Compound, Space group, System, expt., Theory, Remark, net magnetic moment μ [μB per atom]
V2AgO4, "Pmma, orthorhombic", -, -, PBE+U, -, 0.43
NiFe, "C2/m, monoclinic", under biaxial strain of -0.75% in the (100) plane, "unstrained Fe0.5Ni0.5 (alloy, Fm-3m): saturation moment per atom 1.65 μB (magnetisation)", PBE, -, 1.63
MnCrGa2, Fm-3m, +0.75% shear strain between [110] and [001], -, LDA, -, 1.04
RuIr2VO8, Cmm2, on the lattice of RuIr2NbO8, -, PBE+U, -, 0.05
Ni3GaSn, "R-3m, rhombohedral", -, -, PBE, -, 0.00
Nd2NiO4, "I4/mmm, tetragonal", at 3 GPa, -, PBE, not the ground state, 0.98
CuCl2, -, "sheet, +0.5% biaxial strain in its plane", -, PBEsol, -, 0.00
IrCo2Ni, P4/mmm, -, -, WC, -, 0.99
CrTi2HfN4, "Pmmm, orthorhombic", -, -, rSCAN, -, 0.25
ScMnO3, "R-3c, rhombohedral", -, -, r²SCAN, -, 0.80
Na4TlMnO4, Pmn21, -, -, r²SCAN, -, 0.40
Fe3NiP, Pm-3m, -, -, PBEsol, -, 1.46
half-Heusler MnPtSb, -, -, "net moment 1.37 μB/atom (at 2 K, by SQUID magnetometry, on a single crystal)", PBEsol, -, 1.34
Fe3Co2Pt, Imma, -, -, PBE, -, 2.03
1T-VTe2, "P-3m1, trigonal", "ε_[0001] = +2%, uniaxial", -, LDA, -, 0.18
KMnP, P4/nmm, at 4 GPa, -, LDA, not the ground state, 0.42